| formula | symmetry | system | theory | remark | result | expt. |
|---|---|---|---|---|---|---|
| LiV3O8 | P21/m | - | revPBE+D3 | - | average volume per atom 11.2 A^3/atom | volume = 11.48 Å³/atom (diffraction) |
| Rb3Nb2AsSe11 | Cc | - | PBE+D3 | - | a-axis lattice constant 14.986 Å; b-axis length 13.174 Å; c 9.929 Å; angle β between lattice vectors a and c 99.31 ° | - |
| RbAg2SbS4 | P3_221 | - | B3LYP | - | calculated smallest direct gap 2.12 eV | - |
| sylvanite AgAuTe4 | - | - | B3LYP | - | ΔH_f -0.09 eV per atom | - |
| Mn2Mo3O8 | P63mc | - | rev-vdW-DF2 | - | net magnetization 0.00 Bohr magnetons per atom | - |
| CuAl2O4 | Fd-3m | - | revPBE+D3 | - | Cu spin moment 0.63 μ_B | - |
| pyrochlore Sn2Ta2O7 | - | - | rVV10 | - | average volume per atom 14.2 A^3/atom | volume = 13.04 Å³/atom (diffraction) |
| zinc-blende ZnS | F-43m | - | PBE0 | - | zone-centre transverse optical phonon frequency 272 cm-1 | zone-centre TO phonon = 274 cm⁻¹ (zincblende) |
| RbCuZrS3 | Cmcm | - | r²SCAN0 | - | calculated smallest direct gap 2.41 eV | band gap = 1.44 eV (diffuse reflectance) |
| V2AlC MAX phase | P63/mmc | - | revPBE+D3 | - | a-axis lattice constant 2.848 Å; c 12.920 Å | a = 2.91, c = 13.14 Å (powder, XRD) |
| Th3Si2 | P4/mbm | - | OFR2 | - | average volume per atom 25.1 A^3/atom | volume = 25.50 Å³/atom (diffraction) |
| CdCl2-type cobalt chloride | - | geometry from r2SCAN+U with rVV10 dispersion | G₀W₀@HSE06 | - | calculated band gap E_g 5.58 eV | optical gap = 3.35 eV (single crystal, charge-transfer absorption edge) |
| RbCuZrSe3 | Cmcm | - | revTPSS | - | average volume per atom 25.3 A^3/atom | - |
| scheelite calcium tungstate | - | - | r²SCAN+rVV10 | - | cohesive energy (E_c) 6.58 eV per atom | - |
| full-Heusler Ni2NbGa | - | - | optB88-vdW | - | average volume per atom 13.4 A^3/atom | - |
| palladium cobaltate delafossite | - | - | r²SCAN+rVV10 | - | C33 617 GPa; C44 59.6 GPa; C66 111 GPa | - |
| NdScO3 | Pnma | - | LDA | of the electrons alone, at long wavelengths | index of refraction 2.23; birefringence 0.0600 | NdScO3 (Pnma): refractive index = 2.15 (film, ellipsometry at 400 nm) |
| C40 niobium disilicide | P6_222 | - | revTPSS | - | average volume per atom 14.4 A^3/atom | volume = 14.60 Å³/atom (diffraction) |
| Rh2VSn | I4/mmm | - | rev-vdW-DF2 | - | a-axis lattice constant 4.051 Å; c 7.369 Å | a = 4.062, c = 7.291 Å (tetragonally distorted Heusler) |
| SnGeS3 | P2_1/c | - | r²SCAN | - | average volume per atom 26.7 A^3/atom | volume = 24.47 Å³/atom (diffraction) |
| Ba8Sn4S15 | Pca2_1 | - | HSE06+D3 | - | ΔH_f -1.75 eV per atom | - |
| Ba2InSbSe5 | Cmc21 | - | B3LYP | - | average volume per atom 32.4 A^3/atom | volume = 29.56 Å³/atom (153 K, diffraction) |
| TmPt2 | Fd-3m | - | B3LYP | 4f moments left out | net magnetization 0.09 Bohr magnetons per atom | - |
| CeTe3 | Cmcm | - | AM05 | - | average volume per atom 31.1 A^3/atom | CeTe3 (Ama2): volume = 31.13 Å³/atom (diffraction) |
| rubidium carbonate | P2_1/c | - | r²SCAN+D3 | - | average volume per atom 17.4 A^3/atom | volume = 17.97 Å³/atom (diffraction) |
| frankdicksonite (barium fluoride) | - | - | HSEsol | without LO-TO splitting | top zone-centre optical mode 246 cm-1 | highest zone-centre phonon = 240.9 cm⁻¹ (fluorite, single crystal, 300 K, Raman spectroscopy) |
| osmium digermanide | C2/m | - | B3LYP | - | calculated smallest direct gap 1.04 eV | - |
| rock salt calcium telluride | Fm-3m | - | rev-vdW-DF2 | - | compression modulus 39 GPa | bulk modulus = 42 GPa (NaCl type, mean cation polyhedral modulus, equals crystal's by symmetry) |
| zinc blende ZnTe | - | - | LAK | - | compression modulus 46 GPa | bulk modulus = 50.9 GPa |
| klockmannite copper(II) selenide | P6_3/mmc | - | r²SCAN+D3 | - | calculated band gap E_g 0.00 eV | - |
| barium magnesium tantalate | P-3m1 | - | revTPSS | - | average volume per atom 13.7 A^3/atom | volume = 13.65 Å³/atom (diffraction) |
| Cs2CdGe3Se8 | P2_12_12_1 | - | r²SCAN0 | - | ΔH_f -0.81 eV per atom | - |